Computed values

[RS-DDH] PtS2O8 [C2/m]: theoretical E_g (direct) = 4.618 eV
[DFT-PBEsol] Bi2WO6 [No. 41]: atomic volume = 13.8 Å^3/atom; vs measured: Bi2WO6 (Pca21): volume = 13.55 Å³/atom (diffraction)
[SevenNet-0 (machine-learned potential)] Sr2Cu3O5 [No. 65], uniaxial strain ε = +0.8% along [100]: energy relative to the unstrained structure = 0.436 meV/atom, uniaxial stress σ (positive in tension) = 1.281 GPa
[rev-vdW-DF2] TiPtS2Te2 [No. 10]: ΔH_f = -0.68 eV/atom
[DFT (LDA)] BaAlO3 [No. 221], using the BaInO3 cell parameters: bulk modulus B = 52 GPa
[HSEsol] W5TaNi2 [P-4m2]: DOS within ~0.2 eV of E_F = 0.734 states/eV per atom
[EAM (force field)] Ti2CuAl2 [R3m]: Voigt–Reuss–Hill shear modulus = 28.32 GPa, Young's modulus (Voigt–Reuss–Hill average) = 76.42 GPa, second-order elastic constant C11 = 138.6 GPa, second-order elastic constant C12 = 71.77 GPa, second-order elastic constant C13 = 53.11 GPa, second-order elastic constant C33 = 130.2 GPa
[DFT-PBEsol] PtNi7 [Cmmm]: maximum first-shell Ni–neighbour separation r_max = 2.571 Å
[DFT (LDA)] Rh3Zn2In [No. 123]: theoretical bandgap = 0.00 eV
[vdW-DF-C09] ZnTiO3 [No. 140]: effective mass of electrons = 0.30 m_e
[SevenNet-l3i5 (machine-learned potential)] Cs4NaLiB2P4 [No. 8]: ΔH_f = -0.44 eV/atom
[hybrid DFT (HSE06)] Al5P2AsSb2 [Imm2], at 6 GPa: unit cell dimension a = 3.994 Å, b-axis lattice constant = 3.995 Å, lattice constant c = 28.25 Å, density = 3.796 g/cm³, avg. NN distance r_NN = 2.410 Å, minimum first-shell coordination distance d_min of Sb = 2.555 Å
[DFT-PBEsol] K2NiF4-type Ca2GeO4, +1.5% isotropic strain within the (001) plane: theoretical E_g (direct) = 3.632 eV
[DFT (LDA)] Ti3Cr2C2N3 [No. 107], P = 4 GPa: magnetic moment per atom = 0.27 μB per atom
[DFT (r2SCAN)] BaCu2Ga5 [No. 71]: bulk modulus B = 67 GPa
[PET-OMAD-S+D3(BJ) (machine-learned potential)] C29H23OP [No. 9], P = 2 GPa: atomic volume = 8.6 Å^3/atom; vs measured: C29H23OP (Cc) at ambient pressure: volume = 10.57 Å³/atom (273 K, diffraction)
[LAK] Pt4NiCu5 [No. 123], +1% isotropic strain within the (001) plane (remark: doubtful): DOS within ~0.2 eV of E_F = 0.815 states/eV per atom, spin polarization around the Fermi energy = -34.14 %, maximum local spin moment = 0.680 μB
[hybrid DFT (HSE06)] As3Cl14Br [No. 87]: atomic volume = 29.8 Å^3/atom
[DFT-PBEsol] MnFePtNi9 [No. 99], -1.2% isotropic strain within the (001) plane: ε_⊥ (normal to the (001) plane) = 1.406 %
[LAK] RbPtO6I [No. 162]: theoretical bandgap = 0.00 eV
[MACE-MPA-0 (machine-learned potential)] CuNbO3 [P21/c]: atomic volume = 11.6 Å^3/atom; vs measured: CuNbO3 (C2/m): volume = 13.54 Å³/atom (diffraction)
[M06-2X] CaGeTe2 [No. 227]: theoretical bandgap = 4.43 eV
[LAK] SnC2N2S2 [P-1]: m_h* (harmonic average over directions) = 0.777 m_e
[DFT-PBEsol] Ti5N4 [No. 166]: atomic volume = 10.2 Å^3/atom
[vdW-DF] In2Au4BiSb [Amm2], -1.6% uniaxial strain along [010]: DOS within ~0.4 eV of E_F = 0.380 states/eV per atom
[r²SCAN+rVV10] Ni2Al3 [No. 139]: DOS within ~0.2 eV of E_F = 0.248 states/eV per atom
[r²SCAN+rVV10] HfGeO4 [No. 88], +2.4% isotropic strain within the (110) plane: median of the energy distribution of optical transitions = 9.824 eV, energy relative to the unstrained structure = 12.70 meV/atom, average in-plane normal stress (+ tensile, − compressive) = 8.759 GPa
[DFT-PBEsol] Ti4MgSiC2 [No. 187]: ΔH_f = -0.70 eV/atom
[hybrid DFT (HSE06)] SrCaS4 [C2/m]: theoretical E_g (direct) = 1.463 eV
[r²SCANh] Hf2SnS2Se4 [P3m1]: theoretical E_g (direct) = 2.236 eV
[r²SCAN+rVV10] Co2Ag3Al3 [No. 123]: magnetic moment per atom = 0.26 μB per atom
[DFT (r2SCAN)] MgLa3Ru [No. 221], +0.5% isotropic strain within the (001) plane: DOS within ~0.2 eV of E_F = 0.908 states/eV per atom, energy relative to the unstrained structure = 0.377 meV/atom, average in-plane normal stress (+ tensile, − compressive) = 0.411 GPa